DFT results

compound	symmetry	system	functional	remark	result	expt.
zinc metastannate	C2/m	+2% [010] uniaxial strain	rigid-ion Morse (force field)	-	energy relative to the unstrained cell 3.462 meV/atom; uniaxial stress, positive in tension 4.521 GPa	-
AuAgAl	R3m	[0001]–[112̄0] shear strain: +2.4%	DFT (PBEsol)	-	calculated band gap 0.00 eV	-
Hf5C2N3	R-3m	-3% biaxial strain in the (0001) plane	DFT (PBE)	-	density of states within about 0.2 eV of the Fermi level 0.231 states/eV per atom; energy relative to the unstrained cell 38.59 meV/atom; mean in-plane stress, positive in tension -17.48 GPa	-
MgZn3Se4	Cm	-	vdW-DF2	-	lowest optical phonon at the zone centre (negative if imaginary) 49.25 cm⁻¹	-
HfSiCSn	P3m1	-	DFT (PBE)	doubtful: the cell's symmetry or starting geometry may have kept it from a lower structure	density 7.372 g/cm³; mean distance to the nearest neighbour 2.140 Å; lattice constant a 3.346 Å; lattice constant c 7.837 Å; mean distance from the Hf site to its 3 nearest neighbours 2.812 Å	-
GaSc3N4	Pmm2	at 2 GPa	hybrid DFT (HSE06)	-	calculated band gap 2.23 eV	-
Ga2Si2O7	C2/c	on the lattice of Al2Si2O7	HSE06@PBE	-	calculated band gap 6.33 eV	-
ordered Ga₀.₈Al₀.₂N	R3̄m	-	DFT (PBEsol)	-	density 6.795 g/cm³; mean distance to the nearest neighbour 2.088 Å; lattice constant a 2.961 Å; lattice constant c 36.29 Å; mean distance from the Ga site to its 6 nearest neighbours 2.105 Å	-
diamond cubic silicon	-	-	Stillinger-Weber (force field)	-	volume 20.0 Å³ per atom	volume = 20.02 Å³/atom (300 K, diffraction)
MgHgZn₂S₄	P3m1	-2.4% equibiaxial strain in (0001)	HSE06@PBE	-	calculated band gap 1.81 eV	-
GeSi₃C₃Sn	P3m1	at a pressure of 12 GPa	DFT (r2SCAN)	-	density of states within about 0.2 eV of the Fermi level 0.144 states/eV per atom	-
In2Ga2SSe3	-	sheet, +2.4% biaxial strain in its plane	HSE06@PBE	doubtful	ionization energy 6.40 eV	-
Cd4SSeTe2	Pm	at 0.5 GPa	PBE+D3	-	calculated smallest direct gap 0.360 eV	-
NaBiSn2O6	P4/mmm	-	SevenNet-0+D3(BJ) (machine-learned potential)	-	formation energy -1.57 eV per atom	-
10H-zinc sulphide	-	-0.8% equibiaxial strain in (0001)	MACE-MPA-0 (machine-learned potential)	-	energy relative to the unstrained cell 1.210 meV/atom; mean in-plane stress, positive in tension -1.220 GPa	-
LaCrTeO6	P-31c	+2.25% uniaxial strain along [11-20]	hybrid DFT (HSE06)	-	calculated band gap 4.13 eV	-
c-sodium thioantimonate	-	-	rev-vdW-DF2	-	calculated smallest direct gap 1.681 eV	-
Pt₃SSe₅	P3m1	-	r2SCAN+rVV10	-	density of states within about 0.2 eV of the Fermi level 0.172 states/eV per atom	-
TaMoPt₂Se₈	P6̄m2	-	rev-vdW-DF2	-	volume 21.2 Å³ per atom	-
rhombohedral antimony	-	-1.5% [11̄00] uniaxial strain	DFT (PBE)	-	lattice constant a 4.334 Å; lattice constant c 11.55 Å; density 6.393 g/cm³; mean distance to the nearest neighbour 2.936 Å; shortest distance from Sb to its first shell of neighbours 2.936 Å; longest distance from Sb to its first shell of neighbours 3.421 Å	unstrained Sb (alpha (grey), rhombohedral, R-3m): density = 6.68 g/cm³ (298 K); unstrained Sb (trigonal, R-3m): a = 4.307, c = 11.273 Å
GaAlNP	R3m	-	DFT (PBEsol)	-	volume 15.1 Å³ per atom	-
ReVS₂Se₂	P6̄m2	-	revPBE	doubtful: it includes the strain energy of another functional's geometry	formation energy -0.38 eV per atom	-
brunogeierite (GeFe₂O₄)	-	non-spin-polarized	DFT (r2SCAN)	doubtful: the average over energy may be far from the value at the Fermi level itself, and can even change the other way	density of states within about 0.4 eV of the Fermi level 0.520 states/eV per atom	-
TiTaSi₂	Pm	-	DFT (PBE)	-	formation energy -0.39 eV per atom	-